C6H14N4O6Zn (P-1): theory against experiment

Volume
- calculated, r2SCAN+rVV10: 8.76 Å³/atom
- experiment: 9.57 Å³/atom (297 K, diffraction)